First-principles data

compound, space group, case, theory, remark, result, measured
cubic Mn₃Sn, No. 225, -, OFR2, not the ground state, density of states within about 0.2 eV of the Fermi level 0.707 states/eV per atom; mean Fermi velocity 2.346 10⁵ m/s; spin polarisation near the Fermi level 49.38 %; largest spin moment on one atom 3.051 μB, "Mn3Sn (hexagonal, AB-stacked breathing kagome, P63/mmc): ordered moment 3 μB (for Mn, neutron diffraction)"
orthorhombic YGe₃, No. 63, +2% biaxial strain in the (100) plane, optB88-vdW, -, density of states within about 0.2 eV of the Fermi level 0.338 states/eV per atom, -
monoclinic TiNbNiAl₅, No. 3, -, HSE06, -, density of states within about 0.2 eV of the Fermi level 0.440 states/eV per atom, -
rhombohedral Au₂Pb₅, No. 166, -, PBEsol, -, density of states within about 0.2 eV of the Fermi level 0.522 states/eV per atom, -
orthorhombic Mg₂Al, No. 63, -, LDA, doubtful, density of states within about 0.2 eV of the Fermi level 0.468 states/eV per atom, -
Ru4Cu, Immm, -, LDA, -, density of states within about 0.2 eV of the Fermi level 1.043 states/eV per atom, -
Ni2Co4Al3, P-3m1, -, vdW-DF-cx+SOC, -, "density of states within about 0.2 eV of the Fermi level 1.248 states/eV per atom; largest spin moment on one atom 0.988 μB; largest orbital moment on one atom, in size 0.050 μB", -
monoclinic BaO₄, No. 10, on the lattice of SrO4, LDA, "doubtful: a missing or small moment may come from starting with too little spin, or none", density of states within about 0.2 eV of the Fermi level 1.190 states/eV per atom, -
tetragonal LaPtAuIn₂, No. 129, -, LDA, -, density of states within about 0.2 eV of the Fermi level 0.638 states/eV per atom, -
NbCoSi, Imma, -, r²SCAN, -, density of states within about 0.2 eV of the Fermi level 0.674 states/eV per atom, -
tetragonal BaZrP₂, No. 129, -, SOGGA, -, density of states within about 0.2 eV of the Fermi level 0.091 states/eV per atom, -
orthorhombic Ni₃AgCuGa₃, No. 25, -, TM, doubtful: the cell isn't fully relaxed, density of states within about 0.2 eV of the Fermi level 0.488 states/eV per atom, -
monoclinic Fe₂Pt₃Pd₂, No. 12, -, HSE06, -, density of states within about 0.2 eV of the Fermi level 0.531 states/eV per atom; spin polarisation near the Fermi level -42.38 %; largest spin moment on one atom 3.617 μB, -
Sc4LiCu2Zn, R-3m, -, PBEsol, -, density of states within about 0.2 eV of the Fermi level 0.993 states/eV per atom; shear modulus (Hill average) 35.91 GPa; Young's modulus (Hill average) 93.11 GPa; elastic constant C11 132.6 GPa; elastic constant C12 52.81 GPa; elastic constant C13 45.49 GPa, -
tetragonal CrPd₃, No. 139, -2.4% biaxial strain in the (001) plane, rMS-RPBEl, -, density of states within about 0.2 eV of the Fermi level 1.141 states/eV per atom; spin polarisation near the Fermi level 58.04 %; largest spin moment on one atom 3.261 μB, -
tetragonal Zr₂Si, No. 129, -, LDA (VWN), -, density of states within about 0.2 eV of the Fermi level 0.647 states/eV per atom, -